Calculated properties

Task: estimate the MACE-MPA-0 (machine-learned potential) result for Bi substituting for Pt in TiPtSe2Te2 (space group P-3m1) (1 in 4) (remark: doubtful: it includes the strain energy of another functional's geometry).
Answer: substitution energy 1.43 eV

Q: What does PBEsol give for the (11-20) facet of NiFeMn (space group P3m1) (4.9 Å film) (remark: doubtful)?
A: The work function is 4.56 eV.

Task: estimate the r2SCAN+D4 result for a sheet of Sb4SeS5 (space group Cm) (1 layer).
Answer: theoretical smallest direct gap 1.113 eV

Task: estimate the r²SCAN result for the (010) surface of orthorhombic CaCl2 (space group Pnnm) (6.5 Å film).
Answer: ionization potential 8.08 eV

Q: What does r²SCAN give for silica (SiO2) (space group Pna2_1)?
A: The theoretical smallest direct gap is 6.373 eV.
Experiment gives SiO2 (P42/mnm) an optical gap of 8.75 eV (single crystal, 290 K, optical absorption threshold).

Task: estimate the SevenNet-0 (machine-learned potential) result for Co4HfZrSi4 (space group Cmmm).
Answer: volume 13.5 Å³ per atom

Task: estimate the LDA result for the (001) facet of FeB-type manganese monoboride (space group Pnma) (8.1 Å film).
Answer: density of states within about 0.2 eV of the Fermi level 0.784 states/eV per atom, spin polarisation near the Fermi level 33.07 % and largest spin moment on one atom 1.966 μB

Q: What does PBE give for the (111) surface of Mg2Si (space group Fm-3m) (14.6 Å film) (remark: doubtful: it includes the strain energy of another functional's geometry)?
A: The surface energy is 0.61 J/m².